| Compound | Symmetry | Case | Method | Remark | Result | experimental value |
|---|---|---|---|---|---|---|
| BGaAs₂ | P4̄m2, #115 | - | PBEsol | - | GH 67.15 GPa; modulus of elasticity (Hill average) 163.5 GPa; second-order elastic constant C11 192.9 GPa; second-order elastic constant C12 28.66 GPa; second-order elastic constant C13 61.15 GPa | - |
| Heusler AlNi₂Ti | - | - | r2SCAN | - | bulk resistivity at room temperature 46 uOhm cm | - |
| rock-salt HfC | Fm-3m | - | PBEsol | - | bulk modulus 255 GPa | bulk modulus 241 GPa (298 K) |
| Li3Al2 | R-3m | - | PBEsol | - | mass density 1.564 g cm⁻³; average distance from each atom to its closest neighbor 2.715 angstrom; unit-cell parameter a 4.427 angstrom; length of lattice vector c 14.03 angstrom; ⟨dNN⟩ (Al site, 14-fold coordination) 2.917 angstrom | a = 4.482, c = 14.18 Å (powder X-ray diffraction) |
| Mo₃Ti | P2/m, #10 | - | SevenNet-l3i5 (machine-learned potential) | without LO-TO splitting | highest phonon wavenumber at q = 0 (without LO–TO splitting) 219 cm-1 | - |
| CdZnSe₂ | P4̄m2, #115 | - | MS2 | doubtful: it includes the strain energy of another functional's geometry | formation energy referenced to the F4̄3m phases of ZnSe and CdSe 14.33 meV/atom | - |
| Cu₂BaSe₂ | I4/mmm, #139 | -1.5% biaxial strain in the (001) plane | MACE-MPA-0 (machine-learned potential) | - | strain energy 2.509 meV/atom; mean in-plane stress σ∥ (positive = tensile) -1.239 GPa | - |
| body-centered cubic molybdenum | - | at 2.5 GPa | vdW-DF-C09 | - | V/N 15 Å³/atom | Mo (Im-3m) at ambient pressure: volume 15.59 Å³/atom (diffraction) |